First-principles data

B3LYP run on Y-211 (BaY2CuO5) finished: volume = 14.1 Å³ per atom; vs experiment: volume 13.65 Å³/atom (diffraction)
BLYP run on rock-salt NaF in Fm-3m, #225 finished: TO phonon at Γ = 221 cm⁻¹; vs experiment: zone-centre TO phonon 248 cm⁻¹ (single crystal)
HSE run on La2O2(SO4) in C2/c, #15 finished: Debye temperature = 379 K; vs experiment: Debye temperature 360 K (powder, calorimetric, common value for Y, La and Eu compounds, +/-50 K, heat-pulse calorimetry)
r2SCAN+rVV10 run on Gd3Ga5O12 in Ia-3d, #230 finished: lattice constant a = 12.339 Å; vs experiment: a = 12.376 Å (garnet, flux grown)
r2SCAN+rVV10 run on wurtzite CdS in P63mc finished: highest phonon at Γ with LO-TO splitting = 299 cm⁻¹; vs experiment: zone-centre LO phonon 304 cm⁻¹ (wurtzite, A1)
SCAN run on AlB2-type TiB2 in P6/mmm finished: volume = 8.5 Å³ per atom; vs experiment: volume 8.59 Å³/atom (diffraction)
optB86b-vdW run on rock-salt BaS finished: bulk modulus = 46 GPa; vs experiment: bulk modulus 55.6 GPa
rev-vdW-DF2 run on CdO in Fm-3m, #225 finished: longitudinal speed of sound = 4.99 km/s, transverse speed of sound = 2.44 km/s, Debye temperature = 346 K; vs experiment: Debye temperature 415 K (cubic)